Compound, Space group, System, experiment, Functional, Result
Sr3Mn2MoO9, P63/mmc, -, -, PBE+U, max. atomic spin moment m_s 3.980 μ_B
β-trilithium vanadate, -, "ε = +1.6% along [010], all other strain components zero", -, SevenNet-0 (machine-learned potential), strain energy 0.839 meV atom⁻¹; uniaxial normal stress (compression negative) 1.502 GPa
Ca2H2ClBr, P4mm, "biaxially strained by -3% in the (001) plane, cell otherwise fixed", -, DFT-HSE06, theoretical minimum vertical band gap 5.094 eV
MoWS4, P-6m2, uniaxially strained by +1.5% along [0001], "unstrained MoWS4 (alloy, P63/mmc): band gap 1.4 eV (photoluminescence at ambient conditions)", rev-vdW-DF2, theoretical band gap E_g 1.0 eV
CoIrRu2, P3m1, (0001) plane strained biaxially by -1%, -, MACE-MPA-0 (machine-learned potential), strain energy 6.101 meV atom⁻¹; avg. in-plane stress (+ = tension) -7.454 GPa
Ruddlesden–Popper TiLaKO4, -, (001) plane strained biaxially by -0.8%, -, DFT (LDA), electron effective mass m* 0.78 m_e
MoNbTi2Zr4Si8, Cm, uniaxially strained by -1.6% along [010], -, DFT-PBE, N(E) within ~0.4 eV of E_F 0.487 states/eV per atom; strain energy 2.476 meV atom⁻¹; uniaxial normal stress (compression negative) -2.960 GPa
HfTi3, P4/mmm, +6.75% shear strain between [110] and [001], -, DFT-PBE, lowest q = 0 optical phonon frequency ν_opt (minus sign if imaginary) 92.53 cm⁻¹
Pb2SeTe, R-3m, -, "PbSe0.5Te0.5 (alloy, Fm-3m): band gap 0.3 eV (300 K, optical gap)", PBE0@PBE, theoretical minimum vertical band gap 1.339 eV
nickel monosilicide, Pmmn, -, -, DFT-PBEsol, N(E) within ~0.2 eV of E_F 0.269 states/eV per atom; Fermi velocity averaged over the Fermi surface 5.670 10⁵ m/s
Al2AsSb, P3m1, -, -, PBE0, theoretical band gap E_g 1.7 eV
Au2H2PCl, Pm, cell parameters taken from Ag2H2PCl, -, PBE+D3(BJ), mean nearest-neighbour distance 1.653 angstrom; mean first-shell distance at the Au site 2.095 angstrom